DFT results

Q: What does DFT (PBE) give for TiO2 in Pa-3 (on the lattice of SnO2)?
A: The lowest optical phonon frequency at Γ (imaginary shown as negative) is -380.4 cm⁻¹.

Task: estimate the SevenNet-0 (machine-learned potential) result for BaCuRuAs2 in #119 (+3% uniaxial deformation along [001], cell otherwise fixed).
Answer: strain energy Es 3.401 meV atom⁻¹ and longitudinal stress in uniaxial tension (+) or compression (−) 1.662 GPa

Task: estimate the DFT (PBE) result for Li2ZrMoO6 in R3 (+3% shear strain between [11-20] and [0001]).
Answer: average nearest-neighbour interatomic distance 1.936 Å, shortest Li nearest-neighbour distance 1.999 Å and longest Li bond length in the first coordination shell 2.211 Å

Q: What does MACE-MPA-0 (machine-learned potential) give for LiPZr2O6 in #123 (remark: without LO-TO splitting)?
A: The maximum zone-center phonon frequency (no LO-TO splitting) is 763 cm⁻¹.

Q: What does DFT (PBE) give for IrWO5 in #38 (remark: doubtful: it includes the strain energy of another functional's geometry)?
A: The enthalpy of formation is -1.38 eV/atom.

Task: estimate the DFT-LDA result for GeF2 in #62 ((010)-plane biaxial strain: -1.5%).
Answer: volume 13.8 Å3/atom
Experiment gives unstrained GeF2 (P212121) a volume of 16.73 Å³/atom (diffraction).

Task: estimate the DFT (PBE) result for LuNiZn in Pnma.
Answer: enthalpy of formation -0.50 eV/atom

Q: What does EAM (force field) give for NiCuAl3 in #156 (under 5 GPa)?
A: The volume is 15.0 Å3/atom.

Q: What does DFT (PBE) give for Zn3SSe2 in Cmc21 (-4.5% biaxial strain in the (100) plane)?
A: The calculated minimum direct band gap is 1.730 eV.

Q: What does DFT (PBEsol) give for Ti3Mo3Co7 in #160 ((11-20)-plane biaxial strain: +0.75%)?
A: The volume is 12.4 Å3/atom.

Task: estimate the HSE06@PBE result for WMo2S6 in #8 (+1.5% axial strain in the [010] direction).
Answer: calculated electronic band gap 1.30 eV

Q: What does DFT (PBEsol) give for a sheet of ZrPtS4 (-1% uniaxial strain in its plane, at right angles to a shortest lattice vector)?
A: The EA is 5.16 eV.

Q: What does MACE-MPA-0 (machine-learned potential) give for Hg2SnSe2Te in I4/mmm?
A: The C44 is 15.21 GPa.

Q: What does DFT (PBE) give for WTa3O8 in #65 ((001)-plane biaxial strain: +3%)?
A: The density of states N(E) averaged over approximately EF ± 0.4 eV is 0.420 states/eV per atom, the strain energy Es is 30.75 meV atom⁻¹ and the average in-plane stress (tensile positive) is 14.11 GPa.

Task: estimate the DFT (PBEsol) result for ordered NiGe0.5Si0.5 in #25 ((001)-plane biaxial strain: -1%) (remark: doubtful).
Answer: strain energy Es 2.372 meV atom⁻¹

Task: estimate the DFT (r2SCAN) result for Ga5B2N7 in #160.
Answer: a-axis lattice constant 3.034 Å, lattice parameter c 52.08 Å, ρ 5.619 g/cm^3 and average nearest-neighbour interatomic distance 1.777 Å

Task: estimate the DFT (PBEsol) result for 4H-SiC ((0001)-plane biaxial strain: +1.6%).
Answer: strain energy Es 9.255 meV atom⁻¹ and average in-plane stress (tensile positive) 8.973 GPa

Task: estimate the HSE03 result for rutile WO2.
Answer: calculated electronic band gap 0.00 eV

Q: What does PET-MAD-S 1.6 (machine-learned potential) give for NaY2ScS4 in C2/m (+3% uniaxial strain along [010], other dimensions held)?
A: The strain energy Es is 6.995 meV atom⁻¹ and the longitudinal stress in uniaxial tension (+) or compression (−) is 3.491 GPa.

Task: estimate the DFT (PBEsol) result for YScIr4 in #216.
Answer: ρ 14.71 g/cm^3, average nearest-neighbour interatomic distance 2.769 Å, a-axis lattice constant 7.415 Å and avg. NN distance at the Y site (16 neighbors) 3.109 Å

Task: estimate the GFN1-xTB (tight binding) result for W3MoS2Se6 in Pm.
Answer: volume 18.5 Å3/atom

Task: estimate the DFT (PBE) result for MnFe2Pd2Ni7 in #25 (+1.6% axial strain in the [010] direction).
Answer: longest Fe bond length in the first coordination shell 2.629 Å and mean transverse normal strain -0.549 %

Task: estimate the PBE+U result for RbCu2FeO3 in #62.
Answer: volume 17.3 Å3/atom

Q: What does DFT (PBEsol) give for NaBr2F in #123?
A: The volume is 23.4 Å3/atom.

Q: What does DFT (r2SCAN) give for Y2OTe2 in #187 (+1% axial strain in the [0001] direction)?
A: The volume is 28.0 Å3/atom.

Q: What does DFT (PBEsol) give for MnNi2Si in #123?
A: The ρ is 7.350 g/cm^3 and the average nearest-neighbour interatomic distance is 2.404 Å.

Q: What does HSE03 give for Bi2Sc2Se3Te3 in #8?
A: The calculated minimum direct band gap is 0.756 eV.

Task: estimate the DFT (PBE) result for GdPtHgMg in #216.
Answer: density of states N(E) averaged over approximately EF ± 0.2 eV 0.612 states/eV per atom, mean magnitude of the group velocity on the Fermi surface 6.622 10⁵ m/s, spin polarization around the Fermi energy -5.26 % and largest local spin magnetic moment μ_spin 6.808 μB

Task: estimate the DFT (r2SCAN) result for BaCaZr2O6 in #123 (remark: doubtful).
Answer: hole effective mass mh* harmonically averaged over directions 1.300 mₑ

Q: What does optB88-vdW give for Cs2NaInCl6 in #225 ((001)-plane biaxial strain: -0.8%)?
A: The volume is 29.1 Å3/atom.

Q: What does MACE-MPA-0 (machine-learned potential) give for Sc8O8STe3 in #123 (remark: without LO-TO splitting)?
A: The maximum zone-center phonon frequency (no LO-TO splitting) is 543 cm⁻¹.

Q: What does PET-OMAD-S (machine-learned potential) give for SnO2 in #20 (lattice fixed to that of TiO2)?
A: The lowest optical phonon frequency at Γ (imaginary shown as negative) is -55.41 cm⁻¹.